First-principles data

C11H14N2O4 in P-1 / r2SCAN+rVV10 / mean Bader charge (C) 0.16 e / mean Bader charge (H) 0.12 e / mean Bader charge (O) -0.75 e / mean Bader charge (N) -0.19 e
MgPd5 in Cmmm / r2SCAN meta-GGA / formation energy -0.33 eV/atom
Sc2GaGe in P21/m / r2SCAN meta-GGA / interband ε2 (3 eV) 12 / interband ε2 (5 eV) 12
Y2Au4Al in R-3m / r2SCAN meta-GGA / absorption of a small sphere in water (400 to 700 nm) 22 μm²/μm³ / absorption of a small sphere in water (700 to 1350 nm) 5.9 μm²/μm³
NbMnIr2 in P4/mmm / r2SCAN meta-GGA / shear modulus 106 GPa / Young's modulus 276 GPa / Poisson ratio 0.30 / density 14.9 g/cm³ / hydrostatic bulk modulus 216 GPa / universal anisotropy index 0.62
UWO5 in P2221 / r2SCAN+U / other spins edge below the valence band top 0.26 eV / other spins edge above the conduction band bottom 0.03 eV
AlTeS3 in P21/c / r2SCAN+rVV10 shifted to the HSE06 gap / refractive index at 589 nm (at 51° from a) 1.32 / refractive index at 589 nm (along b) 2.93 / refractive index at 589 nm (at 25° from c) 2.94
Na2Zn2O3 in P43212 / r2SCAN meta-GGA / volume 12.7 Å³/atom; vs lab value: Na2Zn2O3 (P21/c): volume = 12.91 Å³/atom (diffraction)
Y5CuSe4 in C2/m / r2SCAN meta-GGA / plasma frequency 2.08 eV / rms Fermi velocity 3.21 ×10⁵ m/s / resistivity times mean free path 39.8 ×10⁻¹⁶ Ω m² / lowest plasma frequency 1.80 eV / highest plasma frequency 2.41 eV / resistivity times mean free path along best axis 31.5 ×10⁻¹⁶ Ω m²
NaLiPo in Pnma / r2SCAN+rVV10 / energy above hull 0.0 meV/atom / cohesive energy 2.72 eV/atom / density 5.06 g/cm³ / formation energy with spin-orbit coupling -0.915 eV/atom
La3Ni2Ru2P4 in P-3m1 / r2SCAN meta-GGA / resistivity times mean free path along worst axis 97.1 ×10⁻¹⁶ Ω m²
Y3Ag4Ge2Si2 in Immm / r2SCAN meta-GGA / absorption of a small sphere in water (400 to 700 nm) 11 μm²/μm³ / absorption of a small sphere in water (700 to 1350 nm) 5.7 μm²/μm³
AcAg3F8 in Cm / r2SCAN meta-GGA / nearest neighbours (Ag–F) 2.04 Å / nearest neighbours (Ac–F) 2.44 Å
Cr4GaC2P in P-6m2 / r2SCAN meta-GGA / log moment slope with log volume 1.71 / hydrostatic bulk modulus 141 GPa
CaRhB in P4/nmm / r2SCAN+rVV10 / electrons per atom (filled shells, Rh 4d) 8.3 / band centre from the Fermi level (filled shells, Rh 4d) -3.73 eV / electrons per atom (filled shells, B 2p) 2.6 / band centre from the Fermi level (filled shells, B 2p) -3.60 eV
Fe10O11F9 in Pm / r2SCAN+U / electron density of states mass 3.9 m_e / effective density of conduction states at 300 K 2e+20 per cm³ / distance to the next conduction band of its spin 1.49 eV / distance to the conduction bottom of the other spin 1.37 eV / hole mass 2.9 m_e / hole density of states mass 4.4 m_e
Y3InO in Pm-3m / r2SCAN meta-GGA / shear modulus 50.8 GPa / Young's modulus 128 GPa / Poisson ratio 0.26 / density 6.08 g/cm³ / hydrostatic bulk modulus 87.2 GPa / universal anisotropy index 0.00
BaAgCuS2 in Cmme / r2SCAN meta-GGA / elastic constant (C44) 32.3 GPa / elastic constant (C55) 31.5 GPa / elastic constant (C66) 3.3 GPa
FrCdAuS2 in Cmme / r2SCAN+rVV10 / electron mass (along b) 0.30 m_e / electron mass (along a) 0.39 m_e / electron mass (along c) 1.3 m_e
Cs3Te2OF10 in I4/mmm / HSE06 hybrid DFT / sizes of the largest moments within atomic spheres (O) 0.21 μB
RbV2PS10 in Pc / r2SCAN+rVV10 / formation energy -0.77 eV/atom
AuZnBi in R-3m / HSE06 hybrid DFT / computed band gap with spin-orbit coupling 0.00 eV
Ni3PdO in Pm-3m / r2SCAN meta-GGA / site moments (Ni) 0.59 μB / site moments (Pd) 0.28 μB
C7H7N3O2S in P-1 / r2SCAN+rVV10 / volume 10.2 Å³/atom; vs lab value: volume = 11.12 Å³/atom (294 K, diffraction)
MgFe2P2 in I4/mmm / r2SCAN meta-GGA / net magnetic moment 0.00 μB/atom
TaHTeSe in R3m / r2SCAN+rVV10 / energy above hull 8 meV/atom / cohesive energy 4.63 eV/atom / density 8.60 g/cm³ / formation energy with spin-orbit coupling -0.651 eV/atom
MgAg8 in I4/mmm / r2SCAN meta-GGA / bulk modulus 97 GPa
V5Cr4Ir in P4/mmm / r2SCAN meta-GGA / mean Bader basin volume (V) 10.9 Å³ / mean Bader basin volume (Cr) 13.6 Å³ / mean Bader basin volume (Ir) 19.4 Å³
PdPt2Ga6 in P-3m1 / r2SCAN meta-GGA / computed band gap 0.00 eV
Zr5InBi3 in P63/mcm / r2SCAN meta-GGA / elastic constant (C11) 180 GPa / elastic constant (C12) 72.5 GPa / elastic constant (C13) 52.1 GPa / elastic constant (C33) 217 GPa / elastic constant (C44) 48.5 GPa
La4NiGa3 in Pmm2 / r2SCAN meta-GGA / reflectance (450 nm) 54 % / reflectance (550 nm) 57 % / reflectance (633 nm) 57 % / reflectance (650 nm) 57 %
TiV5Mo6 in Immm / r2SCAN meta-GGA / bulk modulus 225 GPa